Task: estimate the DFT (PBEsol) result for ZrTaGe2 (space group P4/mmm).
Answer: (ρλ)_avg over directions 13.85 10⁻¹⁶ Ω m², basal-plane ρλ 14.49 10⁻¹⁶ Ω m², ρλ figure of merit for c-axis transport 12.72 10⁻¹⁶ Ω m², Poisson's ratio (Voigt–Reuss–Hill average) 0.313, longitudinal wave speed cL in a polycrystal 4.870 km/s and vt (polycrystal) 2.540 km/s

Task: estimate the DFT (PBEsol) result for famatinite-type InGa3P4 (space group I-42m) (on the lattice of InAl3P4).
Answer: orientationally averaged effective hole mass (harmonic average) 0.194 m_e

Task: estimate the optB86b-vdW result for rhombohedral W3Re2 (space group R-3m).
Answer: density of electronic states g(E) within roughly 0.2 eV on either side of the Fermi level 0.712 states/eV per atom

Experiment gives YIn3 (Pm-3m) a resistivity of 8 μΩ cm (single crystal, 295 K, four-wire resistance).
Task: estimate the DFT (PBEsol) result for AuCu3-type YIn3 (space group Pm-3m).
Answer: bulk resistivity at room temperature 13 μΩ-cm